Calculated properties

We ran DFT-PBEsol on CdP2 (I4122) and found that its density is 4.469 g/cm3, its ⟨d_NN⟩ is 2.338 Å, its unit-cell parameter a is 7.652 Å, its c is 4.426 Å and its P-site bond length averaged over the 4 nearest neighbours is 2.402 Å. Measurements on CdP2 (I4122) find a = 7.683, c = 4.46 Å (X-ray diffraction). Measurements on CdP2 (tetragonal) find a density of 4.19 g/cm³.
When Pb2HfTiO6 (Pmm2) is calculated with SevenNet-0 (machine-learned potential), the softest optical mode frequency at q = 0 (negative if unstable) is -40.72 cm⁻¹.
We ran PBEsol0 on InGa4N5 (I-4) and found that its calculated minimum vertical band gap is 3.058 eV. As measured, InGa4N5 (alloy, P63mc) has a band gap of 2.66 eV (film, 45 nm, band-edge photoluminescence peak).
We ran PET-OMat-S (machine-learned potential) on Ga2NP (Pmn21) and found that its softest optical mode frequency at q = 0 (negative if unstable) is 77.84 cm⁻¹.
When GeY2S4 (I-4m2) (uniaxial strain ε = +2.25% along [001]) is calculated with DFT-PBE, the strain energy per atom is 3.868 meV/atom and the applied uniaxial stress (σ > 0 for tension) is 2.302 GPa.
We ran DFT-PBE on Pb3WO5BrCl (Cmcm) (biaxially strained by -2% in the (010) plane) and found that its V/N is 19.7 Å³/atom.
When Na4SSe (Amm2) is calculated with DFT (r2SCAN), the V/N is 21.3 Å³/atom.
When HfSiC2 (P63mc) is calculated with PBE+SOC, the V/N is 13.3 Å³/atom.
We ran mBJ on CdMnS2 (Cm) (-2.4% uniaxial strain along [010]) and found that its net magnetization is 0.00 Bohr magnetons per atom.
When NaVOF3 (C2/m) is calculated with PBE+U, the V/N is 13.6 Å³/atom.
When rhombohedral RbGeI3 (R3m) is calculated with DFT (r2SCAN), the electron effective mass is 0.27 m_0.
When cadmoselite (CdSe) (uniaxial strain ε = +3% along [0001]) is calculated with DFT (r2SCAN), the V/N is 29.3 Å³/atom. In experiments on unstrained CdSe (P63mc), the volume is 28.05 Å³/atom (diffraction).
When Ti3Nb2C2N3 (Imm2) is calculated with MACE-MPA-0 (machine-learned potential), the enthalpy of formation is -1.20 eV/atom.
We ran MACE-MPA-0 (machine-learned potential) on nantokite (CuCl) (uniaxial strain ε = -1% along [001]) (remark: without LO-TO splitting) and found that its highest phonon wavenumber at q = 0 (without LO–TO splitting) is 145 cm⁻¹. In experiments on unstrained CuCl (F-43m), the highest zone-centre phonon is 173 cm⁻¹ (single crystal, 80 K, Raman).
We ran DFT (r2SCAN) on Ta2O5 (Pmm2) (+0.5% uniaxial strain along [001]) and found that its V/N is 12.5 Å³/atom. In the lab, unstrained Ta2O5 (Pmmm) shows a volume of 12.73 Å³/atom (diffraction).
We ran rev-vdW-DF2 on β-SnSe and found that its enthalpy of formation is -0.47 eV/atom. When it is measured, the formation enthalpy is -0.49 eV/atom (β, 298 K).
When DyCo4B4 (P42/nmc) is calculated with DFT-PBE, the enthalpy of formation is -0.51 eV/atom.
When MgSnCSe (R3m) is calculated with hybrid DFT (HSE06), the calculated E_gap is 0.19 eV.
When NbTi3O8 (C222) (+0.5% biaxial strain in the (001) plane) is calculated with DFT-PBE, the maximum atom-resolved spin moment is 0.116 Bohr magnetons, the strain energy per atom is 0.304 meV/atom and the average in-plane stress (tensile positive) is 0.930 GPa.
We ran DFT-PBEsol on PdNi3SiGe3 (Pm) and found that its electronic DOS in a window of about ±0.2 eV centered on the Fermi energy is 0.295 states/eV per atom.
When In4PAs3 (Cmm2) (+3.6% (100) biaxial strain, out-of-plane dimension fixed) is calculated with PET-OMAD-S+D3(BJ) (machine-learned potential) (remark: without LO-TO splitting), the highest phonon wavenumber at q = 0 (without LO–TO splitting) is 288 cm⁻¹.
When Zr3Si3N8 (P-6) is calculated with PET-OMat-S+D3(BJ) (machine-learned potential), the softest optical mode frequency at q = 0 (negative if unstable) is -200.2 cm⁻¹.
When cubic perovskite SrNbO3 (Pm-3m) (-1.5% uniaxial strain along [110], other dimensions held) is calculated with PET-OMAD-S (machine-learned potential) (remark: without LO-TO splitting), the highest phonon wavenumber at q = 0 (without LO–TO splitting) is 646 cm⁻¹.
When MnCoNi6 (P4/mmm) is calculated with PW91, the electronic DOS in a window of about ±0.2 eV centered on the Fermi energy is 1.162 states/eV per atom, the spin polarization near E_F is -60.14 % and the maximum atom-resolved spin moment is 3.127 Bohr magnetons.